crystal & symmetry & system & functional & result & expt. \\
\hline
Pb2NbZrO6 & P4/mmm & -4.5% biaxial strain in the (001) plane & GGA-PBE & calculated band gap 0.00 eV & - \\
NiRhF$_5$ & No. 63 & - & PBE+U & lattice constant a 3.829 Å; lattice constant b 10.15 Å; lattice constant c 9.660 Å & - \\
cubic Cs$_3$AlF$_6$ & - & -1% uniaxial deformation along [111] & MACE-MPA-0 (machine-learned potential) & energy relative to the unstrained cell 0.186 meV/atom; uniaxial stress, positive in tension -0.287 GPa & - \\
In2PbP2 & Cmcm & +1.6% uniaxial strain along [100], other dimensions held & GGA-PBEsol & energy relative to the unstrained cell 2.284 meV/atom; uniaxial stress, positive in tension 1.970 GPa & - \\
Li$_6$Hf$_2$O$_7$ & No. 15 & -2.4% uniaxial deformation along [100] & SevenNet-0+D3(BJ) (machine-learned potential) & energy relative to the unstrained cell 3.404 meV/atom; uniaxial stress, positive in tension -4.449 GPa & - \\
Zn$_6$PAs$_3$ & No. 166 & - & GGA-PBE & energy of formation 0.09 eV per atom & - \\
TiN & No. 194 & - & vdW-DF-C09 & volume 9.4 Å³ per atom & TiN (Fm-3m): volume 9.51 Å³/atom (diffraction) \\
Ba$_2$CaMoO$_6$ & No. 87 & - & PET-OMAD-S+D3(BJ) (machine-learned potential) & volume 14.2 Å³ per atom & Ba2CaMoO6 (Fm-3m): volume 14.71 Å³/atom (diffraction) \\
ReMoS$_3$Se & No. 156 & - & rev-vdW-DF2 & calculated band gap 0.00 eV & - \\
TaSe$_2$ & - & sheet & GGA-PBE & lowest optical phonon at the zone centre (negative if imaginary) 130.3 cm⁻¹ & - \\
CaSO$_4$ & No. 216 & - & PBEsol+D3(BJ) & volume 25.1 Å³ per atom & CaSO4 (Cmcm): volume 12.73 Å³/atom (diffraction) \\
W$_2$S$_3$Te & No. 44 & uniaxial strain ∥ [100]: +1%, transverse dimensions constant & PBE+D3(BJ) & mean electron mass 0.43 electron masses & - \\
Sn$_3$ZnO$_4$ & No. 38 & - & GGA-PBE & hole mass (harmonic mean over directions) 0.792 m_e & - \\
NaCa & No. 123 & using the SrCa cell parameters & GGA-PBEsol & mean distance to the nearest neighbour 4.014 Å; mean distance from the Na site to its 12 nearest neighbours 4.023 Å & - \\
MgSnAs$_2$ & No. 156 & - & GGA-PBE & lowest optical phonon at the zone centre (negative if imaginary) 44.55 cm⁻¹ & - \\
Ti$_3$Ga & No. 123 & - & GGA-PBE & calculated band gap 0.00 eV & - \\